compound, space group, case, method, remark, mean atomic volume [Å3/atom], observed
A15 GeNb3, -, +1.5% uniaxial strain along [110], SevenNet-l3i5 (machine-learned potential), -, 17.5, unstrained GeNb3 (Pm-3n): volume = 17.25 Å³/atom (diffraction)
Al2MgSr, R3m, -, r2SCAN+D3(BJ), -, 26.9, -
VRh2Sn, I4/mmm, -, HSE06, -, 15.2, volume = 15.04 Å³/atom (diffraction)
AgAl4Ni2Rh, P4/mmm, -, PBEsol, -, 13.2, -
GeHf, Fm-3m, -, r²SCAN, -, 19.8, -
AgBaInPd, R3m, -, HSE06, -, 27.8, -
MoNb2Ta3W6, Immm, -, r²SCAN, -, 16.6, -
AsSSi, P-1, -, HSE06+D3, -, 23.9, -
CdO6PtSn2, Cmmm, +0.75% uniaxial strain along [001], TM, -, 12.8, -
RbLiS, P4/nmm, -, LDA, -, 21.8, volume = 23.67 Å³/atom (diffraction)
CFO3Rb2Tl, P21/m, -, SevenNet-0 (machine-learned potential), -, 20.3, -
ordered Al0.5Ga1.5Se3, Cm, -, r²SCAN, -, 28.1, -
InO3P, Cmc21, -, r²SCAN, -, 13.4, -
ordered In0.75Ga0.25P0.5Sb0.5, R3m, +3.6% biaxial strain in the (0001) plane, r²SCAN, -, 30.3, -
ordered Mg0.25Cd0.75Se0.75S0.25, R3m, -, r2SCAN+D3(BJ)-ATM, -, 26.9, -
Ba2PbSiZn2, P-6m2, -, r²SCAN, -, 30.0, -
BaY2O4, Fd-3m, -, MACE-MPA-0 (machine-learned potential), -, 18.1, -
Ba2ZrTiO6, Fm-3m, +1.5% uniaxial strain along [111], TM, -, 13.9, -
CoNiSe6Y2, R-3, -, AM05, -, 19.0, -
RuSi, P4/nmm, -, LDA, -, 12.8, -
ε-MoO3, -, -, LDA, -, 11.8, MoO3 (Pnma): volume = 12.69 Å³/atom (diffraction)
ordered Ta0.75Nb0.25CoGe, P-43m, +1% uniaxial strain along [110], MACE-MPA-0+D3(BJ) (machine-learned potential), -, 15.3, -
CZr2, P-31m, -, HSE06, -, 16.8, -
AsScTeY, R3m, -, HSE06, -, 24.7, -
KRbS, P63/mmc, -, r²SCAN, -, 31.1, -
FeO2Se4VY2, C2/m, -, HISS, doubtful: the cell isn't fully relaxed, 17.2, -
NaInGeO4, I-4, -, PBEsol, -, 16.2, -
MgZnSe2, Pmn21, -, HSE06, -, 22.9, -
InSb, P4/nmm, -, HSE06+D3(BJ), -, 26.5, InSb (F-43m): volume = 33.98 Å³/atom (diffraction)
GaNiY, P-6m2, -, r²SCAN, -, 18.6, -
AlCaMgZn2, I-4m2, -, PBEsol, -, 20.2, -
AuCa2, Cmce, -0.5% uniaxial strain along [100], r2SCAN+SOC, -, 34.0, -